Calculated properties

r2SCAN predicts that CdHg2Zn2Te5 (Imm2) (+1.5% uniaxial strain along [100]) (remark: without LO-TO splitting) has a top zone-centre optical mode of 175 cm-1. PBEsol predicts that scheelite-type zirconium silicate (+1% isotropic strain within the (100) plane) (remark: without LO-TO splitting) has a top zone-centre optical mode of 869 cm-1. In the lab, unstrained ZrSiO4 (I41/a) shows a highest zone-centre phonon of 887 cm⁻¹ (298 K, Raman). r2SCAN gives PbAl2ZrO6 (R32) (remark: without LO-TO splitting) a top zone-centre optical mode of 770 cm-1. MACE-MPA-0 (machine-learned potential) gives LuInGa2O6 (R3) (remark: without LO-TO splitting) a top zone-centre optical mode of 620 cm-1. SCAN gives B1 scandium nitride (remark: without LO-TO splitting) a top zone-centre optical mode of 312 cm-1. Experiment gives ScN (Fm-3m) a highest zone-centre phonon of 340.7 cm⁻¹ (film, spectroscopic ellipsometry). PBE+D3 predicts that CdSe (F-43m) (on the lattice of CdS) (remark: without LO-TO splitting) has a top zone-centre optical mode of 210 cm-1. Measurements on unstrained CdSe (zincblende, F-43m) find a zone-centre TO phonon of 169 cm⁻¹ (300 K). PBEsol predicts that cubic rubidium hexabromostannate (-1.5% isotropic strain within the (110) plane) (remark: without LO-TO splitting) has a top zone-centre optical mode of 214 cm-1. MACE-MPA-0 (machine-learned potential) predicts that Ga3AlAs2Sb2 (R3m) (remark: without LO-TO splitting) has a top zone-centre optical mode of 335 cm-1. PBEsol predicts that K2BiNbO6 (Pmm2) (remark: without LO-TO splitting) has a top zone-centre optical mode of 684 cm-1. PET-OMAD-S (machine-learned potential) predicts that PbSiGeC (R3m) (remark: without LO-TO splitting) has a top zone-centre optical mode of 724 cm-1. MACE-MPA-0 (machine-learned potential) gives ScIn2GaO6 (R3) (remark: without LO-TO splitting) a top zone-centre optical mode of 597 cm-1. r2SCAN predicts that cubic perovskite potassium zinc fluoride (Pm-3m) (-2.4% strain along [001], no Poisson relaxation) (remark: without LO-TO splitting) has a top zone-centre optical mode of 496 cm-1. Experimentally, unstrained KZnF3 (cubic perovskite, Pm-3m) has a highest zone-centre phonon of 440 cm⁻¹ (highest of three infrared-active f1u modes, infrared absorption). PBEsol predicts that LaFeSi (P4/nmm) (+1% strain along [110], no Poisson relaxation) (remark: without LO-TO splitting) has a top zone-centre optical mode of 383 cm-1. MACE-MPA-0 (machine-learned potential) gives Pd3HgC (Pm-3m) (remark: without LO-TO splitting) a top zone-centre optical mode of 139 cm-1. LDA gives MgZr (R-3m) (remark: without LO-TO splitting) a top zone-centre optical mode of 238 cm-1. PBEsol predicts that SnGe (F-43m) (remark: without LO-TO splitting) has a top zone-centre optical mode of 229 cm-1.